Calculated properties

According to DFT-r2SCAN, MgHgZn₂TeSe₃ in Cm, No. 8 (-3% biaxial strain in the (001) plane) has a cell volume per atom of 26.0 A^3/atom.

At the LC-ωPBE level, α-stannous sulfide in Pnma, No. 62 (-0.8% biaxial strain in the (001) plane) shows a computed minimum direct band gap of 5.907 eV. Experiment gives unstrained SnS (orthorhombic puckered-layer (Pmcn), Pnma) a smallest direct gap of 1.28 eV (300 K, polarized reflection/transmission).

At the DFT-PBEsol level, cobalt silicide (Co₃Si) in Cmcm, No. 63 shows a cell volume per atom of 10.3 A^3/atom.

According to DFT-HSE06, RhAgIr6 in P4/mmm has a cell volume per atom of 14.3 A^3/atom.

According to PET-OMat-S (machine-learned potential), V₄ZnC₂As in P6̄m2, No. 187 has a frequency of the lowest Γ-point optical mode (negative values denote imaginary frequencies) of 100.2 cm-1.

At the SevenNet-0 (machine-learned potential) level, Co₃PO₇ in R3m, No. 160 (remark: not the ground state) shows a C44 of 14.64 GPa, a Poisson's ratio νH in the Hill approximation of 0.371, a longitudinal wave velocity of the polycrystalline aggregate of 4.705 km s⁻¹, a polycrystalline transverse sound velocity of 2.133 km s⁻¹ and a ΘD (elastic) of 315.3 K.

At the PET-OMAD-S (machine-learned potential) level, calcium palladium gallium germanide (Ca₃PdGa₃Ge₂) in P6̄2m, No. 189 (+2% biaxial strain in the (0001) plane) shows a cell volume per atom of 20.3 A^3/atom.

According to DFT-HSE06, Li₂CdSiTe₄ in I4̄2m, No. 121 (-0.75% uniaxial strain along [001]) has a computed VBM–CBM gap of 2.11 eV.

According to MACE-MPA-0 (machine-learned potential), barium scandium tin oxide (BaSc₂SnO₆) in P4/mmm, No. 123 (remark: without LO-TO splitting) has a maximum zone-center phonon frequency (no LO-TO splitting) of 667 cm-1.

According to MACE-MPA-0 (machine-learned potential), Mg₂GdCu intermetallic in I4/mmm, No. 139 has a cell volume per atom of 21.5 A^3/atom.

At the DFT-PBEsol level, Cs₂Ba₂PAs in P4mm, No. 99 shows an electron effective mass m* of 0.29 m₀.

At the DFT-PBEsol level, Mn₅Ga intermetallic in Cmmm, No. 65 shows a longest Ga bond length in the first coordination shell of 2.950 Å.

At the TASK level, Mg5MnS6 in C2/m shows a total magnetic moment per atom of 0.42 Bohr magnetons per atom.

According to DFT-HSE06, gallium sesquiselenide in P6₁, No. 169 (+0.5% biaxial strain in the (10-10) plane) has a computed VBM–CBM gap of 1.94 eV. Measurements on unstrained Ga2Se3 (β, Cc) find a band gap of 1.98 eV (300 K, indirect, optical absorption).

According to DFT-r2SCAN, lithium tin chloride (LiSn₂Cl₅) in P1, No. 1 (remark: doubtful: it includes the strain energy of another functional's geometry) has a formation energy of -1.32 eV per atom.

At the r2SCAN+rVV10 level, InSb₃STe₅ in Cm, No. 8 shows a cell parameter a of 20.39 Å, a unit-cell edge length b of 4.193 Å, a lattice parameter c of 7.357 Å, a volumetric mass density of 6.111 g/cm³, an average nearest-neighbor distance ⟨dNN⟩ of 2.861 Å and a conventional-cell β of 96.25 deg.